When tetragonal Re-Ag-Ga compound Re2AgGa (#123) is calculated with DFT-PBEsol, the electronic density of states near the Fermi level (within about 0.2 eV) is 0.843 states/eV per atom and the average Fermi velocity is 4.474 10⁵ m/s. We ran DFT-PBE on Mn2AlSb (P21) (+1.6% biaxial strain in the (100) plane, other dimensions held) and found that its electronic density of states near the Fermi level (within about 0.2 eV) is 0.575 states/eV per atom, its spin polarisation in the vicinity of the Fermi level is -31.23 %, its maximum site-projected spin moment is 2.453 μB, its E_strained − E_unstrained is 6.117 meV per atom and its half-trace of the in-plane stress tensor (compression negative) is 3.688 GPa. When hexagonal SbNbS4 (#187) (+2% biaxial strain parallel to (0001)) is calculated with PBE+D3(BJ), the a-axis length is 3.487 angstrom, the c-axis length is 11.80 angstrom, the ρ_calc is 4.581 g cm⁻³, the mean nearest-neighbour (NN) spacing is 2.579 angstrom, the shortest Nb nearest-neighbour distance is 2.512 angstrom and the first-shell Nb bond distance (max.) is 2.512 angstrom. In experiments on Ba2TiSi2O8 (P4bm), the volume is 14.57 Å³/atom (diffraction). We ran DFT (r2SCAN) on fresnoite (Ba2TiSi2O8) and found that its volume is 14.7 Å³/atom. We ran PET-OMAD-S (machine-learned potential) on orthorhombic TaMo2ReS8 (tantalum molybdenum rhenium sulfide) (#44) (remark: doubtful: it includes the strain energy of another functional's geometry) and found that its heat of formation is -0.95 eV atom⁻¹. We ran PET-OMAD-S+D3(BJ) (machine-learned potential) on 2H-WSe2 (P63/mmc) (+2.4% biaxial strain in the (0001) plane, other dimensions held) and found that its E_strained − E_unstrained is 17.47 meV per atom and its half-trace of the in-plane stress tensor (compression negative) is 5.868 GPa. When Ga4Cl7 (R-3m) (at 4 GPa) is calculated with PBE0, the calculated band gap is 4.59 eV. We ran DFT (r2SCAN) on trigonal ordered Sn0.75Si1.25GeC (#156) (pressure: 7.5 GPa) and found that its electronic density of states near the Fermi level (within about 0.4 eV) is 0.139 states/eV per atom. We ran DFT-PBEsol on orthorhombic tantalum(V) oxide (#59) (+0.75% biaxial strain parallel to (001)) and found that its directionally averaged hole effective mass (harmonic mean) is 2.191 m_0, its E_strained − E_unstrained is 2.468 meV per atom and its half-trace of the in-plane stress tensor (compression negative) is 4.207 GPa. We ran SevenNet-l3i5 (machine-learned potential) on hexagonal Zr2Al3C4 (zirconium aluminum carbide) (#194) (-1% biaxial strain parallel to (11-20)) and found that its E_strained − E_unstrained is 2.838 meV per atom and its half-trace of the in-plane stress tensor (compression negative) is -3.786 GPa. We ran DFT-PBEsol on monoclinic Ba2TiOF6 (#9) (+1.5% strain applied along the [010] axis) (remark: doubtful) and found that its electron effective mass is 4.37 m_0. We ran rigid-ion Morse (force field) on monoclinic ZnSnSi2O7 (#5) and found that its lowest optical-branch frequency at the BZ center (negative for an imaginary mode) is 35.27 1/cm.